DFT results

1. AlBP2 (C2/m), pressurized to 8 GPa: LDA density of states within about 0.2 eV of the Fermi energy 0.230 states/eV per atom
2. HfSnTe4, isolated sheet: r²SCAN calculated energy gap 0.00 eV
3. Sr4ScNbO8 (C2/m), +1% uniaxial strain along [010], other dimensions held: PET-OMAD-S (machine-learned potential) elastic strain energy 1.098 meV per atom, uniaxial stress σ (positive in tension) 2.427 GPa
4. As2Te3, isolated sheet, uniaxially strained by +1.5% along a shortest lattice vector, transverse dimensions unchanged: PBE ionisation energy 4.72 eV
5. ordered ReS0.25Te1.75 (Cm): rev-vdW-DF2 volumetric mass density 9.603 g/cc, average nearest-neighbour interatomic distance 2.620 Å, unit cell dimension a 28.58 Å, lattice parameter b 3.316 Å, length of lattice vector c 6.235 Å, lattice parameter β (conventional cell) 102.2 °
6. Pt4S4SeTe3 (R3m): PET-MAD-S 1.6 (machine-learned potential) VRH shear modulus G 20.66 GPa, aggregate Young's modulus Y (VRH) 54.07 GPa, single-crystal elastic constant C11 81.54 GPa, single-crystal elastic constant C12 34.51 GPa, single-crystal elastic constant C13 28.76 GPa, single-crystal elastic constant C33 77.16 GPa
7. F2N2Sr2Zr (I4/mmm), pressurized to 10 GPa: PBEsol unit cell dimension a 4.201 Å, length of lattice vector c 12.05 Å, volumetric mass density 5.193 g/cc, average nearest-neighbour interatomic distance 2.191 Å, ⟨d⟩ from the Zr site to its 6 NNs 2.124 Å
8. B4CdFe4Pb (Cmmm): PBE unit cell dimension a 2.961 Å, lattice parameter b 13.12 Å, length of lattice vector c 5.758 Å, volumetric mass density 8.702 g/cc, average nearest-neighbour interatomic distance 2.108 Å, shortest bond length from B to its first coordination sphere 1.737 Å
9. Pb3SSe2 (C2/m), (001) biaxial strain, ε = +1.2%: HSEsol calculated direct band gap 0.752 eV
10. aktashite (As4Cu6Hg3S12): HSE06 calculated energy gap 1.18 eV
11. chalcopyrite AgGaTe2: PBEsol volume per atom 30.6 Å³/atom; vs lab value: volume 29.51 Å³/atom (diffraction)
12. CrO4Ta (Pmn21), ferromagnetic: vdW-DF-C09 largest atomic spin magnetic moment 2.763 μB
13. Br4Cr4OS3, isolated sheet, +2% in-plane biaxial strain: PBE+U conduction band minimum below the vacuum level 5.47 eV
14. CNVW (P3m1), fixed NbWCN cell: PBEsol average nearest-neighbour interatomic distance 2.200 Å, ⟨d⟩ from the V site to its 6 NNs 2.210 Å
15. GeNiPd (P4/nmm): SCAN ΔE_f -0.51 eV per atom
16. ordered Sn0.5Ge0.5 (Pmm2): PBE first-shell Sn bond distance (max.) 2.820 Å
17. BeZnSnGeP4 (I-4), +1.5% shear strain between [001] and [110]: r²SCAN calculated energy gap 1.25 eV
18. DyPtBi (F-43m): PBE single-crystal elastic constant C11 116.2 GPa, single-crystal elastic constant C12 55.14 GPa, single-crystal elastic constant C44 29.81 GPa, Poisson's ratio (Voigt–Reuss–Hill average) 0.324, polycrystalline P-wave velocity 3.093 km/s, isotropic aggregate V_S 1.578 km/s
19. HfO6Sr2Ti (C2/m): LDA frequency of the lowest Γ-point optical mode (negative values denote imaginary frequencies) 52.90 cm^-1
20. As2PCl (P3m1), on the lattice of As2PBr: PBE+D3(BJ) average nearest-neighbour interatomic distance 2.534 Å, Cl-site bond distance averaged over the first neighbor shell 2.826 Å
21. ReSeTe3W (P3m1): rev-vdW-DF2 volume per atom 24.4 Å³/atom
22. Au3Ag3Sn2 (Pmm2), -1.6% uniaxial strain along [010]: PBEsol unit cell dimension a 3.049 Å, lattice parameter b 9.247 Å, length of lattice vector c 5.342 Å, volumetric mass density 12.70 g/cc, average nearest-neighbour interatomic distance 2.866 Å, shortest bond length from Ag to its first coordination sphere 2.822 Å
23. B4CoFe2Ni (Pm), [001], [010] shear strain component = +5.4%: MACE-MPA-0 (machine-learned potential) elastic strain energy 13.20 meV per atom, shearing stress 9.993 GPa
24. PbZnSeTe (R3m): HSE06+D3(BJ) calculated direct band gap 1.589 eV